First-principles data

formula & symmetry & theory & result \\
\hline
TiTm$_2$O$_5$ & Pnma, No. 62 & the Hubbard-I limit (on PBEsol, with multiplets scaled to measurement) & valence of the f ion in the Hubbard-I limit 3; energy to transfer an electron from the valence band to the f shell (Hubbard-I) 5.5 eV \\
SnRbTe$_2$ & I4/mcm, No. 140 & HSE06 & calculated electronic band gap 0.0 eV \\
MgCu$_2$SiS$_4$ & I$\bar{4}$2m, No. 121 & r2SCAN+rVV10 & rigidity modulus 32 GPa; E 84 GPa \\
HgAg$_2$SiTe$_2$S$_2$ & C2, No. 5 & an optimally tuned hybrid (PBE-based) & tuned fraction of short-range exact exchange 28.9 %; position variance ⟨r²⟩ − ⟨r⟩² of the tuning Wannier function 3.14 Å² \\